Within HSE, In2GaAlP4 (P3m1) is found to have a volume of 23.0 Å^3/atom.
Within HSE, HfZrPtSe6 (#156) (+0.5% biaxial strain in the (0001) plane) is found to have a theoretical direct gap Eg,dir of 1.369 eV.
Within PET-MAD-S 1.6 (machine-learned potential), GaVO4 (gallium vanadate) (#227) (remark: without LO-TO splitting) is found to have a maximum zone-center phonon frequency (no LO-TO splitting) of 988 cm⁻¹.
In experiments on In3GaAs4 (alloy, F-43m), the band gap is 0.57 eV (13 K, photoluminescence). In3GaAs4 (P-4m2) was studied in HSE, where its theoretical band gap Eg equals 0.56 eV.
Mg8Cu2AlZn (#89) (+0.5% uniaxial strain along [001]) was studied in SevenNet-l3i5 (machine-learned potential) (remark: without LO-TO splitting), where its maximum zone-center phonon frequency (no LO-TO splitting) equals 282 cm⁻¹.
Within DFT-LDA, ordered In0.4Al0.6P (#119) (at 1 GPa) (remark: doubtful: the result may owe much to the strain of another method's geometry) is found to have a theoretical direct gap Eg,dir of 1.469 eV.
CsRbPdH4 (#47) was studied in N12 (remark: without LO-TO splitting), where its maximum zone-center phonon frequency (no LO-TO splitting) equals 1818 cm⁻¹.
In the lab, unstrained BaO (Fm-3m) shows a band gap of 3.9 eV. Within HSE, NiAs-type barium oxide (#194) (-1% biaxial strain in the (11-20) plane) is found to have a theoretical band gap Eg of 3.80 eV.
Ba2InSn3 (#8) was studied in GGA-PBEsol, where its electron-phonon resistivity at 300 K equals 131.4 uOhm cm.
TaPd2P2 (#164) was studied in GGA-PBEsol, where its enthalpy of formation equals -0.52 eV atom⁻¹.
Within r²SCAN, TiNbMoPt (#216) is found to have a volume of 16.1 Å^3/atom.
Within vdW-DF-C09, GaAlNAs (Pmn21) (on the lattice of GaAlNP) is found to have a near-Fermi-level density of states (DOS, window half-width ≈ 0.2 eV) of 0.087 states/eV per atom.
Pb3STe2 (#44) (on the lattice of Hg3STe2) was studied in GGA-PBEsol (remark: doubtful: the cells may differ in a second way, such as a distortion that only some of them made, so their differences needn't come from the stated change), where its theoretical band gap Eg equals 0.00 eV.
Si3C (#12) was studied in r²SCAN (remark: without LO-TO splitting), where its maximum zone-center phonon frequency (no LO-TO splitting) equals 680 cm⁻¹.
Within SG4, YTaN2O (#46) is found to have a volume of 12.2 Å^3/atom.
Pt2CoAl3 (#123) (+1.5% uniaxial strain along [110], other dimensions held) was studied in HISS, where its near-Fermi-level density of states (DOS, window half-width ≈ 0.2 eV) equals 0.203 states/eV per atom.